Computed values

PET-OMAD-S (machine-learned potential) run on MgZnSSe (R3m) finished: formation enthalpy = -0.98 eV/atom
DFT-PBEsol run on Ru2GeTa (P4/mmm) finished: formation enthalpy = -0.30 eV/atom
DFT-PBEsol run on CaCrO4 (I41/amd) finished: formation enthalpy = -2.45 eV/atom; vs observed: formation enthalpy -1379 kJ/mol, or -2.382 eV/atom (tetragonal)
DFT-PBEsol run on AgCuIn (F-43m) finished: formation enthalpy = 0.11 eV/atom
DFT (r2SCAN) run on shandite-type Ni3Sn2S2 (R-3m) finished: formation enthalpy = -0.40 eV/atom
DFT-PBEsol run on Sr2Bi (I4/mmm) finished: formation enthalpy = -0.79 eV/atom
PET-MAD-S 1.6 (machine-learned potential) run on Sr-In compound SrIn2 (P63/mmc) finished: formation enthalpy = -0.62 eV/atom
DFT (r2SCAN) run on LuAuGe (lutetium gold germanide) (P63mc) (remark: doubtful: it includes the strain energy of another functional's geometry) finished: formation enthalpy = -0.83 eV/atom
DFT (r2SCAN) run on TiWC (titanium tungsten carbide) (P3m1) finished: formation enthalpy = -0.56 eV/atom
MACE-MPA-0 (machine-learned potential) run on RhCuAl2 (P4/mmm) finished: formation enthalpy = -0.66 eV/atom
MS2 run on rhombohedral LaOF (R-3m) (remark: doubtful: it includes the strain energy of another functional's geometry) finished: formation enthalpy = -3.99 eV/atom; vs observed: formation enthalpy -1211 kJ/mol (powder, 298 K, oxide melt drop solution calorimetry)
AM05 run on MoCu2Al (F-43m) (remark: doubtful: it includes the strain energy of another functional's geometry) finished: formation enthalpy = 0.18 eV/atom
DFT (r2SCAN) run on HfTiWC2 (hafnium titanium tungsten carbide) (R3m) finished: formation enthalpy = -0.73 eV/atom
DFT-PBEsol run on MgHg2S3 (magnesium mercury sulfide) (I-4m2) finished: formation enthalpy = -0.58 eV/atom
DFT (r2SCAN) run on CaCuSb (P63/mmc) finished: formation enthalpy = -0.79 eV/atom
DFT (LDA) run on rock-salt SrO (Fm-3m) finished: formation enthalpy = -3.11 eV/atom; vs observed: formation enthalpy -141.1 kcal/mol (298 K)
DFT (r2SCAN) run on MoTi2N3 (molybdenum titanium nitride) (I4/mmm) finished: formation enthalpy = -1.36 eV/atom
PET-OMat-S (machine-learned potential) run on Ru-Cu compound RuCu2 (I4/mmm) finished: formation enthalpy = 0.24 eV/atom
LAK run on In2PN (R3m) (remark: doubtful: it includes the strain energy of another functional's geometry) finished: formation enthalpy = -0.11 eV/atom
WC run on LaCd2Ge2 (lanthanum cadmium germanide) (P-3m1) (remark: doubtful: it includes the strain energy of another functional's geometry) finished: formation enthalpy = -0.37 eV/atom
DFT (r2SCAN) run on AlB2-type YB2 (P6/mmm) finished: formation enthalpy = -0.64 eV/atom
DFT (LDA) run on defect chalcopyrite zinc gallium telluride finished: formation enthalpy = -0.33 eV/atom
DFT-PBE run on Rb3KCl4 (rubidium potassium chloride) (Pm-3m) finished: formation enthalpy = -2.14 eV/atom
PBE+D4 run on Na3LiCl4 (sodium lithium chloride) (Pm-3m) finished: formation enthalpy = -1.93 eV/atom